| crystal | space group | system | theory | remark | result | observed |
|---|---|---|---|---|---|---|
| Sn$_{9}$Si$_{7}$ | P3m1 | (0001)-plane biaxial strain: +1.5% | r2SCAN | - | mean atomic volume 28.7 Å³/atom | - |
| Co3Pd5 | P2/m | - | r2SCAN | not the ground state | density of states within about 0.4 eV of the Fermi energy 0.931 states/eV per atom; largest atomic spin magnetic moment 2.298 μB | - |
| PbSnV$_{6}$ | Pm$\bar{3}$ | - | PBEsol | without LO-TO splitting | ω$_{max}$(Γ) 258 cm^-1 | - |
| BaCdMnO4 | Fmm2 | - | PBEsol | doubtful: it relaxed to a cell whose proportions differ from the given one's by over 8% | effective mass of electrons 0.39 m_0 | - |
| TaMoN2 | P-3m1 | - | LAK | doubtful: it includes the strain energy of another functional's geometry | E$_{f}$ -0.65 eV per atom | - |
| In$_{6}$AuNiPd$_{4}$ | I4/mmm | - | PBEsol | - | mean atomic volume 17.2 Å³/atom | - |
| Ta4Os2NiPdSn4 | I-4 | - | HSE06 | - | computed smallest valence-to-conduction band gap at the same k-point 1.270 eV; direction-averaged hole mass m$_{h}$ (harmonic mean) 0.758 m_0 | - |
| SiO$_{2}$ | P6$_{3}$22 | under uniaxial strain of -2.4% in the [0001] direction | r2SCAN+D4 | - | mean atomic volume 15.5 Å³/atom | unstrained SiO2 (P3221): volume 12.56 Å³/atom (diffraction) |
| Mo$_{2}$ZnMgN$_{4}$ | P$\bar{3}$m1 | - | PBEsol | - | effective mass of electrons 0.68 m_0 | - |
| Ca$_{2}$Si$_{3}$O$_{8}$ | C2/m | (001)-plane biaxial strain: +1% | TM | - | median optical excitation energy 11.82 eV; elastic strain energy 1.327 meV atom⁻¹; mean in-plane stress (negative in compression) 2.299 GPa | - |
| NbNaS$_{2}$ | P$\bar{6}$m2 | - | PBEsol+SOC | - | computed smallest valence-to-conduction band gap at the same k-point 1.430 eV | - |
| Hg$_{2}$Cd$_{3}$Se$_{3}$Te$_{2}$ | R3m | P = 4 GPa | r2SCAN | - | density of states within about 0.2 eV of the Fermi energy 0.356 states/eV per atom | - |